First-principles data

[PBE+D3(BJ)] WReS2Se2 (Pm): a-axis length = 5.550 angstrom, lattice constant b = 3.185 angstrom, unit-cell edge length c = 12.47 angstrom, crystallographic density Dx = 8.920 g/cm3, mean nearest-neighbour (NN) spacing = 2.432 angstrom, β (conventional cell) = 90.68 degrees
[PBE] alpha-Si3N4, substitutional germanium on the silicon site (site 2 of 2), 1 out of 12: a-axis length = 7.847 angstrom, unit-cell edge length c = 5.685 angstrom, average distance from the impurity site to the 4 nearest atoms = 1.836 angstrom, relative change in volume per atom = 1.566 %
[LDA] WNb (Cmmm): a-axis length = 3.186 angstrom, lattice constant b = 4.493 angstrom, unit-cell edge length c = 4.517 angstrom, crystallographic density Dx = 14.21 g/cm3, mean nearest-neighbour (NN) spacing = 2.754 angstrom, shortest interatomic distance = 2.754 angstrom
[PBE+D3(BJ)] TaMoS2Se2 (P-6m2), substitutional phosphorus on the sulfur site, 1 out of 8: a-axis length = 3.295 angstrom, unit-cell edge length c = 12.21 angstrom, average distance from the impurity site to the 3 nearest atoms = 2.462 angstrom, relative change in volume per atom = -0.457 %
[PBE] TiO2(B) (C2/m): a-axis length = 12.29 angstrom, lattice constant b = 3.760 angstrom, unit-cell edge length c = 6.626 angstrom, crystallographic density Dx = 3.624 g/cm3, mean nearest-neighbour (NN) spacing = 1.864 angstrom, β (conventional cell) = 107.0 degrees; vs measured: a = 12.179, b = 3.741, c = 6.525 Å (powder, diffraction, on the paper's own axes), density = 3.73 g/cm³ (TiO2(B), monoclinic)
[PBEsol] CsCl-type IrGa (Pm-3m), substitutional aluminum on the gallium site, 1 out of 16: a-axis length = 3.020 angstrom, average distance from the impurity site to the 8 nearest atoms = 2.605 angstrom, relative change in volume per atom = -0.139 %
[PBE] Si3C (P3m1): a-axis length = 3.409 angstrom, unit-cell edge length c = 5.905 angstrom
[rev-vdW-DF2] MoSeTe (P-6m2), substitutional arsenic on the selenium site, 25% As doping, -0.75% biaxial strain in the (0001) plane: a-axis length = 3.358 angstrom, unit-cell edge length c = 13.46 angstrom, average distance from the impurity site to the 3 nearest atoms = 2.565 angstrom, relative change in volume per atom = -1.415 %